First-principles data

Cu5Mo4O12 [C2/m], (110) surface; DFT-r2SCAN; specific surface energy 0.64 J/m2
Mg$_{4}$TiO$_{5}$ [C2/m, No. 12]; r2SCAN+U; maximum local magnetic moment 1.31 Bohr magnetons; net magnetization 0.00 T; E(lowest non-FM order) − E(FM) -36.5 meV per magnetic atom
CsLa$_{2}$SbS$_{2}$ [P$\bar{3}$m1, No. 164]; r2SCAN+rVV10; magnetic moment 0.00 Bohr magnetons per atom
PdF2-type NiF2 [Pa-3]; r2SCAN+U; modulus of rigidity (G) 62 GPa; Young's modulus 162 GPa; vs expt.: NiF2 (P42/mnm): shear modulus 45.2 GPa (single crystal, Voigt-Reuss-Hill average of measured single-crystal constants)
Ba$_{5}$Ag$_{6}$C$_{32}$ [P2/m, No. 10]; r2SCAN, for its lowest face; E$_{surf}$ 0.24 J/m2; electron work function 2.55 eV
KVN$_{2}$ [R3, No. 146]; DFT-r2SCAN; magnetic moment 0.00 Bohr magnetons per atom
K$_{4}$Cu$_{3}$NiS$_{5}$(302) surface [Pm, No. 6]; DFT-r2SCAN; specific surface energy 0.26 J/m2
BaHf(BO$_{3}$)$_{2}$ [R$\bar{3}$c, No. 167]; DFT-r2SCAN; atomic volume 13.0 Å³/atom; vs expt.: BaHf(BO3)2 (R3c): volume 13.00 Å³/atom (295 K, diffraction)